Computed values

As measured, PbCl2 (Pnma) has a formation enthalpy of -85.9 kcal/mol (single crystal, 298 K, emf). With HSEsol, we obtain for cotunnite (PbCl2) (space group Pnma) a ΔH_f of -1.2 eV per atom.
Calculations on Ni3Ga (space group Fm-3m) (no spin) with DFT-r2SCAN yield a ΔH_f of -0.2 eV per atom.
With r2SCAN+rVV10, we obtain for SnAu2Br2F4 (space group No. 69) a ΔH_f of -1.5 eV per atom.
Calculations on LiNaSiS3 (space group No. 33) with r2SCAN+rVV10 yield a ΔH_f of -1.2 eV per atom.
Calculations on MgScAlO4 (space group R3m) with DFT-HSE06 yield a ΔH_f of -3.2 eV per atom.
Calculations on MoRe2Se4 (space group P-1) with DFT-r2SCAN yield a ΔH_f of -0.6 eV per atom.
Calculations on Au3La6Ca (space group No. 186) with DFT-r2SCAN yield a ΔH_f of -0.5 eV per atom.
Calculations on WMn2O6 (space group No. 163) with r2SCAN+rVV10 yield a ΔH_f of -2.2 eV per atom.
With r2SCANh, we obtain for ZnMg2N2 (space group No. 156) a ΔH_f of -0.6 eV per atom.
Experimentally, Hg2SO4 (P2/c) has a formation enthalpy of -740 kJ/mol (298.15 K, CODATA evaluation of measurements). With DFT-HSE06, we obtain for Hg2SO4 (space group No. 13) a ΔH_f of -1.0 eV per atom.
In experiments on BiLi3 (Fm-3m), the formation enthalpy is -230 kJ/mol, or -0.6 eV/atom (298 K, thermochemical tables). Calculations on cubic BiLi3 with DFT-r2SCAN yield a ΔH_f of -0.6 eV per atom.
With r2SCAN+rVV10, we obtain for Ti3SBr7 (space group P3m1) a ΔH_f of -1.5 eV per atom.
Calculations on MgSrSi (space group No. 129) with DFT-PBE yield a ΔH_f of -0.4 eV per atom.
Calculations on FeAsSe (space group No. 31) with DFT-PBEsol yield a ΔH_f of -0.4 eV per atom.
Calculations on BaB2O4 (space group P-1) with DFT-r2SCAN yield a ΔH_f of -2.9 eV per atom.
Calculations on In2AgTe4 (space group No. 82) with r2SCAN+rVV10 yield a ΔH_f of -0.3 eV per atom.